Computed values

Cu2MgGeSe4 (space group I-4) by r2SCAN+rVV10 -> bulk modulus B0 65 GPa
CmHf6TaO16 (space group P1) by r²SCAN -> bulk modulus B0 184 GPa
alpha-YPS (space group P-1) by r2SCAN+rVV10 -> bulk modulus B0 103 GPa; vs experimental value: Y2Si2O7 (γ, P21/c): bulk modulus 112 GPa (ceramic)
chalcopyrite copper indium selenide by r2SCAN+rVV10 -> bulk modulus B0 65 GPa; vs experimental value: bulk modulus 72 GPa (X-ray diffraction in a diamond anvil cell)
LiAl5Sb4Te2 (space group C2) by r2SCAN+rVV10 -> bulk modulus B0 48 GPa
Li₃NiFeSc₃O₈ (space group R-3m) by r2SCAN+U -> bulk modulus B0 133 GPa
strontium manganese trioxide (space group Pnma) by r²SCAN -> bulk modulus B0 85 GPa; vs experimental value: SrMnO3 (4-layer polytype, P63/mmc): bulk modulus 136 GPa (powder, compression in nitrogen medium to 40 GPa)
CsNbTe₂ (space group P6₃/mmc) by r²SCAN -> bulk modulus B0 44 GPa
SiPSe (space group P2₁) by r2SCAN+rVV10 -> bulk modulus B0 27 GPa
Gd₃Lu₄ScH₈O₈ (space group P-4) by r²SCAN -> bulk modulus B0 136 GPa
Pd5B2 (space group C2/c) by r²SCAN -> bulk modulus B0 198 GPa
Cu₂Ti₅O₁₁ (space group P1) by r2SCAN+U -> bulk modulus B0 89 GPa
Cs2Sc4O7 (space group P21/c) by r²SCAN -> bulk modulus B0 84 GPa
Mg2HfTe4 (space group P4122) by r2SCAN+rVV10 -> bulk modulus B0 47 GPa
TlInSb2 (space group I-42d) by r2SCAN+rVV10 -> bulk modulus B0 42 GPa
HgPt₄Te₃ (space group Cm) by r²SCAN -> bulk modulus B0 53 GPa
MoCoGeAs (space group P2₁/m) by r²SCAN -> bulk modulus B0 178 GPa
LiFeIr₃Al (space group P3m1) by r²SCAN -> bulk modulus B0 222 GPa
CsBiWO₆ (space group Imma) by r2SCAN+U -> bulk modulus B0 106 GPa
Ti9Cd2Tl2Al2C5 (space group R3m) by r2SCAN+rVV10 -> bulk modulus B0 133 GPa
Cd₃I₅ (space group C2/m) by r2SCAN+rVV10 -> bulk modulus B0 14 GPa
Ca₃Pd₂ (space group R-3) by r²SCAN -> bulk modulus B0 42 GPa
CaZn(CO₃)₂ (space group P-4n2) by r²SCAN -> bulk modulus B0 67 GPa
Sc₂SiTe (space group Cmcm) by r²SCAN -> bulk modulus B0 49 GPa
Mg₄S₅Cl₆ (space group P-1) by r²SCAN -> bulk modulus B0 12 GPa
CuNb7S16 (space group P2/c) by r2SCAN+rVV10 -> bulk modulus B0 48 GPa
IrBe2Al (space group Fm-3m) by r2SCAN+rVV10 -> bulk modulus B0 191 GPa
K3Au4Te4 (space group P63/mmc) by r²SCAN -> bulk modulus B0 29 GPa
Na₁₀LiAl₁₁O₂₂ (space group Cm) by r²SCAN -> bulk modulus B0 89 GPa
Pt₂AgCd (space group R-3m) by r2SCAN+rVV10 -> bulk modulus B0 179 GPa
ordered In₀.₅Ga₀.₅N (space group C2) by r²SCAN -> bulk modulus B0 165 GPa
chi-phase Hf₅Re₂₄ by r²SCAN -> bulk modulus B0 323 GPa